DFT results

Formula; Space group; System; Theory; Remark; Result; experiment
Ba₂BeN₂; I4/mmm, no. 139; -1.5% uniaxial strain along [100]; evGW0@r2SCAN; -; theoretical smallest direct gap 1.744 eV; -
Au₃CuAg₂; C2/m, no. 12; +3% uniaxial strain along [010]; GGA-PBEsol; -; "density of states within about 0.2 eV of the Fermi level 0.265 states/eV per atom; energy relative to the unstrained cell 2.136 meV/atom; uniaxial stress, positive in tension 1.377 GPa"; -
ordered HgS₀.₆Te₀.₄; I4̄m2, no. 119; -; MVS; -; mean electron mass 0.07 m_e; -
wurtzite CdS; -; +0.75% shear strain between [0001] and [1-100]; GGA-PBEsol; without LO-TO splitting; top optical phonon 296 cm-1; CdS (F-43m): highest zone-centre phonon 246 cm⁻¹ (film, 4.1 nm, 100 K, in situ resonant Raman)
Rb₂ThAu₂Se₄; C2/m, no. 12; -; r²SCAN; -; volume 29.9 Å³/atom; -
NiSn4; I4/mmm; -; GGA-PBEsol; -; volume 23.3 Å³/atom; -
Zr₃Sc₃Ru₂Pd₄; I4/mmm, no. 139; -1.6% biaxial strain in the (110) plane; r²SCAN; -; "density of states within about 0.4 eV of the Fermi level 0.639 states/eV per atom; energy relative to the unstrained cell 7.429 meV/atom; mean in-plane stress, positive in tension -4.213 GPa"; -
ordered Zr₀.₅Ti₀.₅C; Pmmn, no. 59; -; SG4; -; density of states within about 0.2 eV of the Fermi level 0.152 states/eV per atom; -
ScRh₂Si₂; I4/mmm, no. 139; on the lattice of ScCu2Si2; GGA-PBEsol; -; phonon-limited resistivity at 300 K 11.9 μΩ cm; -
La₃BiS₃; C2/m, no. 12; -; HSE; without LO-TO splitting; top optical phonon 311 cm-1; -
NbTe2; R3m; -; HSE; -; "density of states within about 0.2 eV of the Fermi level 0.766 states/eV per atom; mean Fermi velocity 3.213 10⁵ m/s"; -
La₄NiAl₃; Pmm2, no. 25; -; r²SCAN; -; lowest optical phonon at the zone centre (negative if imaginary) -27.43 cm⁻¹; -
W₂SnS₅Te; Cm, no. 8; -; r2SCAN+rVV10; -; mean electron mass 1.27 m_e; -
AcLaTl₂SeS₃; Pm, no. 6; -; GGA-PBEsol; -; bulk modulus 41 GPa; -
BaIn₂Sb; P4mm, no. 99; -; GGA-PBEsol; -; "lowest optical phonon at the zone centre (negative if imaginary) 59.24 cm⁻¹; resistivity from phonons at 300 K (in the basal plane) 35.59 μΩ cm; resistivity from phonons at 300 K (along c) 283.0 μΩ cm; electron-phonon coupling constant λ 0.345; electrons' mean free path at 300 K 7.256 nm"; -
Ba₂IrCu; R3m, no. 160; -0.75% biaxial strain in the (0001) plane; GGA-PBEsol; -; "density of states within about 0.2 eV of the Fermi level 0.487 states/eV per atom; energy relative to the unstrained cell 1.274 meV/atom; mean in-plane stress, positive in tension -0.802 GPa"; -
MgCdZn2Te2Se2; C2; -; MGGAC; -; mean electron mass 0.18 m_e; -
TaMoNiPt; Pmmm, no. 47; -; LDA; -; energy of formation -0.35 eV/atom; -
CaGeN; P4/nmm, no. 129; +1% uniaxial strain along [001]; HISS; -; lowest optical phonon at the zone centre (negative if imaginary) 135.7 cm⁻¹; -
B1 HfN; -; -; LDA; -; volume 11.1 Å³/atom; volume 11.53 Å³/atom (diffraction)
MgIrCu2; P4/mmm; -; PET-OMat-S (machine-learned potential); -; energy of formation -0.13 eV/atom; -
K₅AuI₄; I4/mmm, no. 139; -; PET-MAD-S 1.6+D3(BJ) (machine-learned potential); -; "shear modulus (Hill average) 7.23 GPa; Young's modulus (Hill average) 18.33 GPa; elastic constant C11 22.71 GPa; elastic constant C12 14.64 GPa; elastic constant C13 2.07 GPa; elastic constant C33 35.37 GPa"; -
RuCo₂GeSi₂; P4mm, no. 99; -; GGA-PBEsol; -; "density of states within about 0.2 eV of the Fermi level 0.654 states/eV per atom; spin polarisation near the Fermi level -28.91 %; shear modulus (Hill average) 49.80 GPa; Young's modulus (Hill average) 138.2 GPa; elastic constant C11 306.9 GPa; elastic constant C12 197.2 GPa"; -
Sn₂InN; R3̄m, no. 166; -; GGA-PBEsol; -; "elastic constant C13 28.38 GPa; elastic constant C33 92.12 GPa; elastic constant C44 6.99 GPa; Poisson's ratio (Hill average) 0.361"; -